First-principles data

According to HSE, Co₂La₂Sn [R-3m] has a heat of formation of 0.03 eV/atom.

According to rMS-RPBEl, Cr₃NiSi₄ [R3] has an average DOS within approximately ±0.2 eV of the Fermi level of 0.681 states/eV per atom.

At the r2SCAN+D3(BJ) level, C5H5BrNO4Re [P-1] (at 3 GPa) shows a cell volume per atom of 10.7 Å³ per atom. Measurements on C5H5BrNO4Re (P-1) at ambient pressure find a volume of 12.58 Å³/atom (293 K, diffraction).

According to B3PW91, Br₆HgMn [C2/m] has a computed bandgap energy of 1.03 eV.

At the r2SCAN+rVV10 level, AsGa₂In₂P₃ [Pm] shows a conduction-band effective mass of 0.09 m₀.

According to r²SCAN, LaMnOTe2 [C2/m] has an average DOS within approximately ±0.2 eV of the Fermi level of 0.215 states/eV per atom, a spin polarization P close to the Fermi level of 71.52 % and a largest single-site spin moment (m_max) of 4.290 μB.

At the HSE06@PBE level, orthorhombic SiSe2 [Ibam] shows a computed Eg^dir of 2.857 eV.

According to BEEF-vdW, LuS [P6₃/mmc] (remark: doubtful: it includes the strain energy of another functional's geometry) has a heat of formation of -1.81 eV/atom. In experiments on LuS (Fm-3m), the formation enthalpy is -416.6 kJ/mol (powder, 298 K, Knudsen effusion mass spectrometry with Gibbs-Duhem integration).

At the SevenNet-l3i5 (machine-learned potential) level, Cu₂O₆PbSr₃ [P1] (Cm ordered phase) shows an E − E(C2 ordering) of 4.745 meV atom⁻¹.

At the PET-OMAD-S+D3(BJ) (machine-learned potential) level, scheelite-type LuO₄V (under biaxial strain of +1.6% in the (001) plane) shows a strain-induced change in total energy of 3.669 meV atom⁻¹ and an average of the two in-plane principal stresses (tension taken as positive) of 2.961 GPa.

At the GGA-PBEsol level, FeMoTi [Imma] (in the ScMoFe lattice) shows a net magnetization of 0.19 μB/atom.

According to PET-OMat-S (machine-learned potential), As₄Hg₂SiSn [I-42m] has a cell volume per atom of 27.5 Å³ per atom.

According to GGA-PBEsol, Cd₂MgO₅Sn₂ [Cm] has a length of lattice vector a of 12.31 angstrom, a lattice constant b of 3.413 angstrom, a lattice parameter c of 9.170 angstrom, a ρ_calc of 6.081 g/cm3, an average nearest-neighbour interatomic distance of 2.058 angstrom and a β angle of the conventional unit cell of 126.6 degrees.

According to r2SCAN+rVV10, Re₂Se₅Sn₂Te₃ [P3m1] has a length of lattice vector a of 3.630 angstrom, a lattice parameter c of 26.49 angstrom, a ρ_calc of 7.623 g/cm3, an average nearest-neighbour interatomic distance of 2.707 angstrom, a minimum distance from Se to its nearest neighbors of 2.562 angstrom and a distance from selenium to the furthest atom in its first coordination sphere of 2.732 angstrom.

At the r²SCAN level, MgO₃Zr [P4mm] (in the MgTiO₃ lattice) shows a computed Eg^dir of 3.082 eV.

According to GFN1-xTB (tight binding), CaIrO3-type Ga₂O₃ has a ΔE (vs. R-3c phase) of 236.1 meV atom⁻¹.